Calculations on WO3 [P4/nmm] with LDA (remark: doubtful: it includes the strain energy of another functional's geometry) yield a formation energy from the elements of -2.48 eV atom⁻¹. When WO3 (P21/c) is measured, the formation enthalpy is -201.45 kcal/mol (298 K, yellow form).
Calculations on CdLaSn [No. 194] with HSE06 yield a calculated bandgap of 0.00 eV.
With PET-OMat-S (machine-learned potential), we obtain for B2 MnPd [Pm-3m] (+1% biaxial strain in the (110) plane) (remark: not the ground state) a cell volume per atom of 15.4 Å3/atom. In experiments on unstrained MnPd (Pm-3m), the volume is 15.63 Å³/atom (diffraction).
With HSE06, we obtain for CaMgIn [P4/nmm] (at 4 GPa) a lowest ω_opt(Γ) (< 0 if imaginary) of 78.61 cm⁻¹.
Calculations on In2Ga4AlSb7 [Imm2] with r2SCAN+rVV10 yield a formation energy from the elements of -0.19 eV atom⁻¹.
With r2SCAN, we obtain for Cd2Zn3S2Te3 [No. 160] a cell volume per atom of 27.3 Å3/atom.
Calculations on Mg3AgCu2 [No. 123] with PBEsol yield a lowest ω_opt(Γ) (< 0 if imaginary) of 90.88 cm⁻¹, a ρph(300 K) in the ab plane of 4.175 μΩ cm, a c-axis resistivity due to electron-phonon scattering at room temperature of 4.559 μΩ cm, an EPC constant λ of 0.251 and an electron mean free path at room temperature of 21.84 nm.
Calculations on ZrV3Ru4 [No. 123] with HSEsol yield a mean density of states in a window of roughly ±0.2 eV centred on EF of 0.309 states/eV per atom, a spin polarization near the Fermi level of 50.93 % and a max. atomic spin moment ms of 2.035 μ_B.
With LDA, we obtain for SiTe2 [No. 72] ((001) in-plane biaxial strain of +1.5%, no out-of-plane cell relaxation) a calculated bandgap of 0.00 eV.
Calculations on WMoRu2 [No. 139] with PET-OMAD-S (machine-learned potential) (remark: without LO-TO splitting) yield a highest optical phonon frequency at Γ of 220 cm⁻¹.
With r2SCAN, we obtain for Ga3AlBSb5 [Imm2] (remark: doubtful: the gap is so narrow that the bands may be crossed or inverted) a calculated lowest direct bandgap of 0.140 eV.
With PET-OMat-S (machine-learned potential), we obtain for Mg3BN3 [No. 123] a cell volume per atom of 10.9 Å3/atom. As measured, Mg3BN3 (P63/mmc) has a volume of 12.46 Å³/atom (diffraction).
With BEEF-vdW, we obtain for Y2Rh3Ge [No. 166] a formation energy from the elements of -0.88 eV atom⁻¹.
With HSE06, we obtain for WTiZrSnS8 [No. 2] a formation energy from the elements of -0.96 eV atom⁻¹.
Calculations on Sc2Ni2Ge [No. 71] with PBEsol yield a cell volume per atom of 15.3 Å3/atom.
Calculations on PtRh3Cu2Al6 [I4mm] with PBEsol yield a bulk modulus B of 179 GPa.
Calculations on SiH3I [No. 31] (external pressure of 4.5 GPa) with HSE06+D3 (remark: without LO-TO splitting) yield a highest optical phonon frequency at Γ of 2304 cm⁻¹.
Calculations on AgCu2Sn2 [No. 187] with PET-MAD-S 1.6 (machine-learned potential) yield a lowest ω_opt(Γ) (< 0 if imaginary) of -48.92 cm⁻¹.
With r2SCAN, we obtain for CrAs2 [No. 12] (+4.5% [001] uniaxial strain) (remark: without LO-TO splitting) a highest optical phonon frequency at Γ of 349 cm⁻¹.
Calculations on Ir4Ni [No. 71] with r2SCAN yield a cell volume per atom of 13.5 Å3/atom.
Calculations on Ga2Al2PAs3 [No. 38] with PBEsol yield a lowest ω_opt(Γ) (< 0 if imaginary) of 61.64 cm⁻¹, a lattice thermal conductivity at room temperature, averaged over x, y and z of 28.71 W/(m K) and an isotropic average of the lattice thermal conductivity tensor at room temperature in the absence of isotopic disorder of 29.15 W/(m K).
Calculations on Sr2PtSe [R-3m] (on the lattice of Ba2PtSe) with PBEsol+SOC yield a calculated lowest direct bandgap of 0.787 eV.
With DD-r2SCANH, we obtain for Ba2HfZrO6 [Fm-3m] a calculated bandgap of 5.67 eV.
Calculations on MoZn2Ga [No. 123] with r2SCAN yield a lowest ω_opt(Γ) (< 0 if imaginary) of 148.9 cm⁻¹, a ρph(300 K) in the ab plane of 33.12 μΩ cm, a c-axis resistivity due to electron-phonon scattering at room temperature of 55.67 μΩ cm, an EPC constant λ of 0.835 and an electron mean free path at room temperature of 5.448 nm.